Simulation summary

Within DFT (LDA), SbBN2 (R3) (remark: doubtful: it includes the strain energy of another functional's geometry) is found to have an E_form of -0.51 eV per atom.
Within MACE-MPA-0 (machine-learned potential), EuZnS2 (R-3m) is found to have an E_form of -1.25 eV per atom.
ordered AlSe0.5S0.5 (R3m) was studied in DFT (LDA), where its E_form equals -0.81 eV per atom.
Ti2CN (R-3m) was studied in PET-OMat-S (machine-learned potential), where its E_form equals -1.37 eV per atom.
Within BLYP, Ta2Nb2MoC5 (Imm2) (remark: doubtful: it includes the strain energy of another functional's geometry) is found to have an E_form of -0.51 eV per atom.
Within MACE-MPA-0 (machine-learned potential), YScSi2O7 (C2/m) (C2 order with 67% unlike pairs) is found to have an E_form of -3.36 eV per atom.
HgSc2S4 (P-42m) was studied in PET-OMAD-S+D3(BJ) (machine-learned potential), where its E_form equals -1.27 eV per atom.
Within DFT-PBEsol, SbAlPAs (Cc) is found to have an E_form of -0.08 eV per atom.
Within DFT-PBE, PbZn2PBi (P4mm) is found to have an E_form of 0.09 eV per atom.
FeMn3 (Pmmm) was studied in PET-OMat-S (machine-learned potential), where its E_form equals -0.01 eV per atom.
CaAl2ZrO6 (P4/mmm) was studied in MACE-MPA-0 (machine-learned potential), where its E_form equals -3.03 eV per atom.
Within LAK, Pt3Zn3AlPb (Amm2) (remark: doubtful: it includes the strain energy of another functional's geometry) is found to have an E_form of -0.34 eV per atom.
NiAl (nickel monoaluminide) (P-6m2) was studied in PET-OMat-S (machine-learned potential), where its E_form equals -0.46 eV per atom. As measured, NiAl (Pm-3m) has a formation enthalpy of -120 kJ/mol (give or take 0.041, by oxide melt solution calorimetry).
Within MACE-MPA-0 (machine-learned potential), YScO3 (I4/mcm) is found to have an E_form of -3.49 eV per atom.
Within DFT-PBEsol, Hf2ZrTi2O10 (R3m) is found to have an E_form of -3.30 eV per atom.
Within rev-vdW-DF2, TiMo2ReS8 (P3m1) (remark: doubtful: it includes the strain energy of another functional's geometry) is found to have an E_form of -0.94 eV per atom.